{"compound": "YGa3", "space_group": "Pm-3m", "system": "-3% biaxial strain parallel to (001)", "method": "PET-MAD-S 1.6 (machine-learned potential)", "atomic volume [A^3/atom]": 18.4}
{"compound": "Ga2PN", "space_group": "Pmc21", "method": "HSE06", "atomic volume [A^3/atom]": 15.4}
{"compound": "CaTeSe2", "space_group": "P4mm", "method": "PBEsol", "atomic volume [A^3/atom]": 26.5}
{"compound": "VNiSi", "space_group": "Pnma", "system": "uniaxial strain ∥ [001]: +2.4%", "method": "r2SCAN", "atomic volume [A^3/atom]": 12.1}
{"compound": "TiPdGe", "space_group": "Pnma", "system": "10 GPa", "method": "r2SCAN", "atomic volume [A^3/atom]": 14.7, "lab value": "TiPdGe (P-62m) at ambient pressure: volume 15.52 Å³/atom (293 K, diffraction)"}
{"compound": "TaSn2Pt2Se10", "space_group": "P-3m1", "system": "uniaxial strain ∥ [1-100]: +0.8%", "method": "rVV10", "atomic volume [A^3/atom]": 24.3}
{"compound": "TaW6Ru", "space_group": "P4/mmm", "method": "PBEsol", "atomic volume [A^3/atom]": 15.6}
{"compound": "Ag8Pb", "space_group": "I4/mmm", "method": "EAM (force field)", "atomic volume [A^3/atom]": 18.5}